Computed values

We ran PBEsol on Al6P5As in Pmm2, no. 25 and found that its bulk modulus B is 84 GPa.
When MnCu2Al in Fm-3m, no. 225 (on the lattice of MnNi2Al) is calculated with r2SCAN (remark: without LO-TO splitting), the highest optical phonon frequency at Γ is 324 1/cm.
When PtPdIn in C2/m is calculated with MACE-MPA-0 (machine-learned potential), the mean atomic volume is 17.0 Å3/atom.
We ran PBEsol on Mg2PdAg in P4/mmm (remark: without LO-TO splitting) and found that its highest optical phonon frequency at Γ is 289 1/cm.
We ran HISS on ordered Ba1.5Ca0.5Mg in P4/mmm, no. 123 and found that its mean atomic volume is 47.1 Å3/atom.
When BaPd2Zn in R-3m, no. 166 is calculated with SevenNet-l3i5 (machine-learned potential), the min. optical phonon freq. at Γ (imag. as negative) is 47.19 1/cm.
When ZrTi2S3Se3 in P3m1, no. 156 is calculated with HSE06+D3(BJ), the mean atomic volume is 20.4 Å3/atom.
When ordered Cd0.75Zn0.25Se in P-4m2, no. 115 is calculated with HSE06, the calculated Eg (direct) is 1.641 eV.
We ran vdW-DF3-opt1 on hexagonal close-packed Al (+1.6% uniaxial strain along [0001], other dimensions held) and found that its min. optical phonon freq. at Γ (imag. as negative) is 124.0 1/cm.
When ordered Ga0.25Al0.75N in Cm, no. 8 (-0.5% biaxial strain in the (001) plane) is calculated with r2SCAN, the mean atomic volume is 10.6 Å3/atom.
When TaWZr2C4 in Pmm2, no. 25 is calculated with LAK, the calculated energy band gap is 0.00 eV.
When sphalerite ZnSe (-1.5% uniaxial strain along [001]) is calculated with SOGGA (remark: doubtful), the ε∞ (isotropic average) is 7.420 and the static refractive index n(0) averaged over directions is 2.724. In experiments on unstrained ZnSe (F-43m), the electronic permittivity is 5.9 and the refractive index is 2.4 (at 2500 nm).
We ran vdW-DF3-opt2 on ordered Mg0.5Cd0.25Zn0.25O in P-4m2, no. 115 and found that its conduction-band effective mass is 0.24 m_e.
When V2SiMoC4 in P3m1, no. 156 is calculated with RPA@r2SCAN, the E_form is 0.23 eV per atom.
We ran HSEsol on ZnCdTi4O10 in Amm2 and found that its mean atomic volume is 13.5 Å3/atom.
We ran HSE06 on Ca2Zn3Si in R-3m, no. 166 and found that its mean atomic volume is 19.8 Å3/atom.
We ran LDA (VWN) on LaLuO3 in P-6m2, no. 187 and found that its conduction-band effective mass is 0.51 m_e.
When VCoSi in F-43m, no. 216 is calculated with LDA, the mean atomic volume is 12.5 Å3/atom. When VCoSi (Pnma) is measured, the volume is 12.23 Å³/atom (293 K, diffraction).
We ran r2SCAN on Zn3S2Te in P3m1, no. 156 (-1.5% biaxial strain in the (0001) plane) and found that its mean atomic volume is 21.9 Å3/atom.
When LaZrGe in P4/nmm, no. 129 is calculated with PBEsol (remark: without LO-TO splitting), the highest optical phonon frequency at Γ is 217 1/cm.
We ran PBEsol on CaMgZnWO6 in R3, no. 146 and found that its mean atomic volume is 11.5 Å3/atom.
When BeCdSi2P4 in I-4, no. 82 is calculated with PBEsol, the conduction-band effective mass is 0.34 m_e.
When gamma-P3N5 in Imm2, no. 44 (-3% uniaxial strain along [100]) is calculated with DD-r2SCANH, the calculated energy band gap is 4.87 eV. Experiment gives P3N5 (amorphous) an optical gap of 5.1 eV (film, approximate value).
When InSbSeTe2 in C2/m, no. 12 (on the lattice of BiSbSeTe2) is calculated with r2SCAN+D3(BJ) (remark: without LO-TO splitting), the highest optical phonon frequency at Γ is 180 1/cm.
When CrAs2 in C2/m, no. 12 (+1.5% uniaxial strain along [001]) is calculated with HSEsol, the calculated energy band gap is 0.00 eV.
We ran WC on PbF3 in Fm-3m, no. 225 (on the lattice of SnF3) and found that its calculated Eg (direct) is 1.925 eV.
We ran r2SCAN on Cd7ZnTe8 in P3m1 and found that its conduction-band effective mass is 0.10 m_e.
We ran LDA on 2H-SiC in P63mc (+1.2% uniaxial strain along [1-100]) and found that its calculated Eg (direct) is 3.807 eV. In experiments on unstrained SiC (3C, F-43m), the smallest direct gap is 6.0 eV (298 K).
When YSc2InN4 in Cmmm, no. 65 is calculated with WC (remark: doubtful), the hole effective mass (harmonic mean over directions) is 0.427 m_e.
When Co2CrS4 in P-42m, no. 111 is calculated with rVV10, the bulk modulus B is 37 GPa.
We ran r2SCAN on Fr2NaBiH2F4 in I4/mmm, no. 139 and found that its static εr is 10.8.
When Na2LaTlI6 in R3 is calculated with PET-OMAD-S (machine-learned potential) (remark: without LO-TO splitting), the highest optical phonon frequency at Γ is 141 1/cm.